Calculated properties

Formula	Space group	Case	Method	V/N [Å^3/atom]	experimental value
HfSn3O8	C2/m	-	SevenNet-l3i5 (machine-learned potential)	12.7	-
α-Cr2O3	-	-2% biaxial strain in the (0001) plane	PBEsol	9.2	unstrained Cr2O3 (R-3c): volume 9.64 Å³/atom (diffraction)